With DFT (PBE), we obtain for Ta3W2Ru5 (P2/m) (-1% biaxial strain in the (001) plane) a cell volume per atom of 15 A^3/atom. With r2SCAN meta-GGA, we obtain for Nb4TiN5 (I4/mmm) a cell volume per atom of 11 A^3/atom. Calculations on Ga5AlN6 (P3m1) with DFT (PBEsol) yield a cell volume per atom of 11 A^3/atom. As measured, SiO2 (P3121) has a volume of 12.56 Å³/atom (diffraction). With DFT (PBE), we obtain for SiO2 (Fddd) a cell volume per atom of 14 A^3/atom. With r2SCAN meta-GGA, we obtain for ordered GeS0.25Se0.75 (P4/mmm) a cell volume per atom of 22 A^3/atom. With rev-vdW-DF2, we obtain for hexagonal GST147 (-1% biaxial strain in the (0001) plane) a cell volume per atom of 31 A^3/atom. With MACE-MPA-0 (machine-learned potential), we obtain for NbWCN (P3m1) (+2.25% biaxial strain in the (0001) plane) a cell volume per atom of 11 A^3/atom. With EAM (force field), we obtain for TaW6 (I4/mmm) (+0.75% biaxial strain in the (001) plane) a cell volume per atom of 16 A^3/atom. Measurements on unstrained Mo2FeB2 (P4/mbm) find a volume of 10.60 Å³/atom (diffraction). Calculations on molybdenum iron boride (P4/mbm) (+1% uniaxial strain along [100]) with SevenNet-0 (machine-learned potential) yield a cell volume per atom of 11 A^3/atom. With PET-OMat-S (machine-learned potential), we obtain for Mn3CuAs2 (P4mm) a cell volume per atom of 14 A^3/atom. With r2SCAN meta-GGA, we obtain for LaScSi2O7 (C2) (+1.6% biaxial strain in the (010) plane) a cell volume per atom of 13 A^3/atom. With DFT (PBEsol), we obtain for CuAgCr2Ti2S8 (Imm2) (+1% uniaxial strain along [100]) a cell volume per atom of 18 A^3/atom. With MACE-MPA-0 (machine-learned potential), we obtain for Al3PNSb (Imm2) (remark: doubtful: it relaxed to a cell whose proportions differ from the given one's by over 8%) a cell volume per atom of 19 A^3/atom. With DFT (PBEsol), we obtain for ordered Cd0.5Zn0.5F2 (Cmmm) a cell volume per atom of 13 A^3/atom. With DFT (PBEsol), we obtain for CaMg4Nd (R3m) a cell volume per atom of 27 A^3/atom. In experiments on unstrained RbAgO (I4/mmm), the volume is 23.74 Å³/atom (diffraction). With PET-OMat-S (machine-learned potential), we obtain for RbAgO (I4/mmm) (-0.5% biaxial strain in the (100) plane) a cell volume per atom of 25 A^3/atom.